DFT results

W3Ru2Al3 in Pmm2 / revTPSS / atomic volume: 14.4 Å3/atom
AlSc7N8 in C2/m, uniaxially strained by -2.4% along [100] / PBEsol / atomic volume: 10.7 Å3/atom
SnInAu2Co in P3m1 / PBE / atomic volume: 21.0 Å3/atom
TaN in P-62m, -3% biaxial strain in the (0001) plane / revTPSS / atomic volume: 10.9 Å3/atom [measured: unstrained TaN (P-62m): volume 11.34 Å³/atom (diffraction)]
AsI3 in R-3 / LDA / atomic volume: 34.2 Å3/atom [measured: volume 40.19 Å³/atom (diffraction)]
MoV3Se8 in C2/m, -1.6% biaxial strain in the (001) plane / PBEsol / atomic volume: 18.0 Å3/atom
HgCs2GeBr6 in P4/mmm, biaxial ε_∥ = -1%, (001) plane / SevenNet-l3i5 (machine-learned potential) / atomic volume: 35.8 Å3/atom
Mg4SSe3 in Pm / MACE-MPA-0 (machine-learned potential) / atomic volume: 26.2 Å3/atom
beta-diplatinum silicide, pressurized to 5 GPa / CHGNet 0.3.0 (machine-learned potential) (remark: doubtful: it relaxed to a cell whose proportions differ from the given one's by over 8%) / atomic volume: 14.7 Å3/atom [measured: Pt2Si (I4/mmm) at ambient pressure: volume 15.49 Å³/atom (diffraction)]
Ga2ScY3N6 in Pmmm / PET-MAD-S 1.6 (machine-learned potential) / atomic volume: 12.8 Å3/atom
Al2BiLaO6 in I-42m / SevenNet-0+D3(BJ) (machine-learned potential) / atomic volume: 10.8 Å3/atom
ZnHgCdSe3 in Cm / PBE / atomic volume: 27.9 Å3/atom
CdVO3 in Pm-3m, at 12 GPa / PET-OMat-S (machine-learned potential) / atomic volume: 10.8 Å3/atom [measured: CdVO3 (Pnma) at ambient pressure: volume 13.39 Å³/atom (diffraction)]
Ge3Sn8C3 in Cm / PBE+D3(BJ) / atomic volume: 24.0 Å3/atom
zincblende zinc sulfide in F-43m, biaxial ε_∥ = +2.4%, (001) plane / PBEsol / atomic volume: 19.6 Å3/atom [measured: unstrained ZnS (F-43m): volume 20.51 Å³/atom (diffraction)]
AlAuSb4O12 in P2/m / PBE / atomic volume: 12.4 Å3/atom
GaPt2Sb in Pmn21, biaxial ε_∥ = +2.4%, (001) plane / WC / atomic volume: 18.3 Å3/atom
Pd3GdB in Pm-3m / MACE-MPA-0 (machine-learned potential) / atomic volume: 16.2 Å3/atom [measured: volume 14.25 Å³/atom (diffraction)]
GaB3P4 in P-43m / PBEsol / atomic volume: 13.5 Å3/atom
SrCaNb2O6 in Fm-3m / MACE-MPA-0 (machine-learned potential) / atomic volume: 13.4 Å3/atom
SnMg2GeO6 in R3, pressurized to 2 GPa / revPBE+D3(BJ) (remark: doubtful: the cell isn't fully relaxed) / atomic volume: 10.6 Å3/atom
PtFe6Mn in P4/mmm / PBEsol / atomic volume: 11.7 Å3/atom
GeSiO4 in Cmmm / r2SCAN / atomic volume: 8.5 Å3/atom
V3Co2NiSi3 in P3m1 / PBE / atomic volume: 13.6 Å3/atom